With r2SCAN meta-GGA, we obtain for monoclinic Nb2 Pd1 Ta8 (C2/m) an average volume per atom of 18 Å3/atom. Calculations on Hf2Nb2Ge3 (R-3m) with r2SCAN meta-GGA yield an average volume per atom of 19 Å3/atom. With r2SCAN meta-GGA, we obtain for ZrNbSi2Bi2 (P4mm) a computed E_g of 0.0 eV. In experiments on Nb3B4 (Immm), a = 3.137, b = 3.305, c = 14.82 Å (diffraction, on the paper's own axes). In experiments on unstrained Nb3B4 (Immm), the density is 7.3 g/cm³. With r2SCAN meta-GGA, we obtain for Nb3B4 (Immm) (+2% biaxial strain in the (100) plane) a unit-cell edge length a of 3.113 Å, a b of 3.368 Å, a c-axis lattice parameter of 14.38 Å, a mass density of 7.093 g/cc, an average nearest-neighbour interatomic distance of 2.088 Å and a distance from boron to the closest atom in its first coordination shell of 1.830 Å. Calculations on YBiO4 (I41/amd) with DFT (PBEsol) (remark: doubtful) yield a static dielectric constant of 18. Calculations on tetragonal Ag4 Au4 Si1 (I4/mmm) with MACE-MPA-0 (machine-learned potential) (remark: doubtful: it relaxed to a cell whose proportions differ from the given one's by over 8%) yield an incompressibility of 102 GPa. Experimentally, O3 Ti1 Zn1 (R-3) has a band gap of 3.06 eV. Calculations on orthorhombic O3 Ti1 Zn1 (Pnma) with DD-r2SCANH yield a computed minimum vertical band gap of 4.092 eV. With r2SCAN meta-GGA, we obtain for ScNi2 (Fd-3m) an incompressibility of 156 GPa. With r2SCAN-L, we obtain for trigonal Mo1 Se2 Ta2 Te4 (P3m1) (remark: doubtful: it includes the strain energy of another functional's geometry) a ΔE_f of -0.4 eV per atom. Calculations on tetragonal Pb3 Pd4 Sr2 Zn1 (P-4m2) with r2SCAN meta-GGA yield a ΔE_f of -0.6 eV per atom. Calculations on cubic Br6 Cs1 K1 U1 (F-43m) with HSE03 (remark: doubtful) yield a computed E_g of 0.0 eV. Calculations on orthorhombic S1 Sb1 Sc1 Te2 (Imm2) with r2SCAN meta-GGA yield a ΔE_f of -0.7 eV per atom.